Calculated properties

| compound | symmetry | system | theory | remark | result | experiment |
|---|---|---|---|---|---|---|
| hafnium trialuminide (HfAl₃) | I4/mmm, tetragonal | on the lattice of TiAl3 | DFT-PBE | - | density of states within about 0.2 eV of the Fermi level 0.306 states/eV per atom; mean Fermi velocity 6.457 10⁵ m/s | - |
| ZnGa₂ | Fm3̄m, cubic | - | DFT-r2SCAN | - | density of states within about 0.2 eV of the Fermi level 0.318 states/eV per atom; Drude plasma energy (mean over directions) 9.227 eV; resistivity times mean free path, ρλ (mean over directions) 8.090 10⁻¹⁶ Ω m² | - |
| Ca₃Al₂Si₂ | Immm, orthorhombic | - | DFT-PBEsol | - | density of states within about 0.2 eV of the Fermi level 0.288 states/eV per atom; shear modulus (Hill average) 37.08 GPa; Young's modulus (Hill average) 90.02 GPa; Poisson's ratio (Hill average) 0.214; longitudinal speed of sound in a polycrystal 6.665 km/s; transverse speed of sound in a polycrystal 4.021 km/s | - |
| AlB2-type vanadium diboride | - | - | DFT (LDA) | - | density of states within about 0.2 eV of the Fermi level 0.398 states/eV per atom; mean Fermi velocity 4.985 10⁵ m/s | - |
| TiAlN₂ | P4/nmm, tetragonal | - | DFT-PBE | - | density of states within about 0.2 eV of the Fermi level 0.193 states/eV per atom | - |
| TiCu₂Al | P4mm, tetragonal | - | DFT-r2SCAN | - | density of states within about 0.2 eV of the Fermi level 0.579 states/eV per atom; mean Fermi velocity 3.940 10⁵ m/s; shear modulus (Hill average) 49.48 GPa; Young's modulus (Hill average) 132.7 GPa; elastic constant C11 169.0 GPa; elastic constant C12 121.5 GPa | - |
| platinum (Pt) | Fm3̄m, cubic | - | DFT-PBE | - | density of states within about 0.2 eV of the Fermi level 1.887 states/eV per atom; mean Fermi velocity 4.043 10⁵ m/s; Drude plasma energy (mean over directions) 8.487 eV; resistivity times mean free path, ρλ (mean over directions) 3.591 10⁻¹⁶ Ω m² | plasma energy = 5.15 eV (Drude fit by eye to infrared optical constants) |
| RhGa3 | Pm-3m | on the lattice of RhAl3 | DFT-r2SCAN | - | density of states within about 0.2 eV of the Fermi level 0.492 states/eV per atom | - |
| AuAg₂In | P3̄m1, trigonal | - | DFT (LDA) | doubtful | density of states within about 0.2 eV of the Fermi level 0.338 states/eV per atom; mean Fermi velocity 8.866 10⁵ m/s | - |
| CdO | Fm-3m | - | TPSS | doubtful | density of states within about 0.2 eV of the Fermi level 0.033 states/eV per atom | - |
| VNbCN | P3m1 | - | DFT-PBE | - | density of states within about 0.2 eV of the Fermi level 0.525 states/eV per atom; mean Fermi velocity 3.454 10⁵ m/s | - |
| delta-hafnium nitride | - | at 20 GPa | DFT-PBE | - | density of states within about 0.2 eV of the Fermi level 0.276 states/eV per atom; mean Fermi velocity 11.86 10⁵ m/s | - |
| TiNb2C | P63/mmc | - | DFT-PBEsol | - | density of states within about 0.2 eV of the Fermi level 1.133 states/eV per atom | - |
| inverse perovskite La₃InN | - | - | DFT (LDA) | - | density of states within about 0.2 eV of the Fermi level 0.510 states/eV per atom | - |
| δ-AuSn | P6₃/mmc, hexagonal | at 6 GPa | DFT-PBEsol | - | density of states within about 0.2 eV of the Fermi level 0.313 states/eV per atom; mean Fermi velocity 11.59 10⁵ m/s; Drude plasma energy (mean over directions) 7.535 eV; Drude plasma energy (in the basal plane) 7.755 eV; Drude plasma energy (along c) 7.073 eV; resistivity times mean free path, ρλ (mean over directions) 10.53 10⁻¹⁶ Ω m² | - |
| LaAl₂Ge₂ | P3̄m1, trigonal | -1% uniaxial strain along [0001] | AM05 | - | density of states within about 0.2 eV of the Fermi level 0.355 states/eV per atom; energy relative to the unstrained cell 0.480 meV/atom; uniaxial stress, positive in tension -0.868 GPa | - |
| Nb4Si2CN | P-3m1 | on the lattice of Nb4Al2CN | DFT-PBE | - | density of states within about 0.2 eV of the Fermi level 0.571 states/eV per atom | - |
| TaNbMoP3 | P-6 | - | DFT-PBEsol | - | density of states within about 0.2 eV of the Fermi level 0.421 states/eV per atom; shear modulus (Hill average) 133.1 GPa; Young's modulus (Hill average) 331.2 GPa; elastic constant C11 316.9 GPa; elastic constant C12 116.3 GPa; elastic constant C13 172.4 GPa | - |
| B2 MgY | - | +1.6% uniaxial strain along [110] | DFT-r2SCAN | - | density of states within about 0.2 eV of the Fermi level 1.121 states/eV per atom; mean Fermi velocity 3.382 10⁵ m/s; energy relative to the unstrained cell 1.438 meV/atom; uniaxial stress, positive in tension 1.085 GPa | - |
| TiWAlC | P6̄m2, hexagonal | - | DFT-r2SCAN | - | density of states within about 0.2 eV of the Fermi level 0.541 states/eV per atom | - |
| TiMoC | P3m1, trigonal | - | PW91 | - | density of states within about 0.2 eV of the Fermi level 0.616 states/eV per atom; mean Fermi velocity 2.062 10⁵ m/s | - |
| LaCuSb₂ | P4/nmm, tetragonal | - | DFT-PBEsol | doubtful: the k-mesh, or the interpolation on it, may be too coarse | density of states within about 0.2 eV of the Fermi level 0.309 states/eV per atom | - |
| LuTl3 | Pm-3m | on the lattice of LuIn3 | DFT (LDA) | doubtful | density of states within about 0.2 eV of the Fermi level 0.360 states/eV per atom; mean Fermi velocity 8.681 10⁵ m/s | - |
| LaGa2 | P6/mmm | on the lattice of YGa2 | SCAN | - | density of states within about 0.2 eV of the Fermi level 0.513 states/eV per atom; mean Fermi velocity 4.826 10⁵ m/s | - |